Crystal; Symmetry; Case; Method; Remark; Result; lab value
tetragonal AgMgBa; I4/mmm; neutral Mg interstitial, 30-atom cell; HSE06; -; density of states within about 0.4 eV of the Fermi level 0.651 states/eV per atom; -
orthorhombic Ba3SiO; Imma; neutral missing O atom, 30-atom cell; HSE03; -; "calculated widest gap near the Fermi level 0.257 eV; calculated gap between filled and empty levels 0.000 eV"; undoped Ba3SiO (orthorhombic inverse perovskite, Pnma): band gap 0.62 eV (ceramic, 300 K, diffuse reflectance)
rhombohedral GaZr2C; R3m; Li at the Ga position, 1 in 7; r²SCAN; -; density of states within about 0.4 eV of the Fermi level 0.443 states/eV per atom; -
Cd5STeSe3; Cm; -; r²SCAN; doubtful: the cell and its end members may not have kept one structure; energy of mixing from Cd5STe4 and Cd5SSe4 in the C2/m structure 8.227 meV/atom; -
orthorhombic VLiF4; Cmmm; -; LDA; -; net magnetic moment 0.33 μB/atom; -
orthorhombic Au6La5Ca; Immm; -; r²SCAN; -; volume 26.4 Å³/atom; -
tetragonal ZnPbO2; P4mm; sheet, 1 layer; rev-vdW-DF2; -; cleavage energy 0.25 J/m2; -
tetragonal In2BSb3; I-4m2; -; HSE06; -; calculated band gap 0.00 eV; -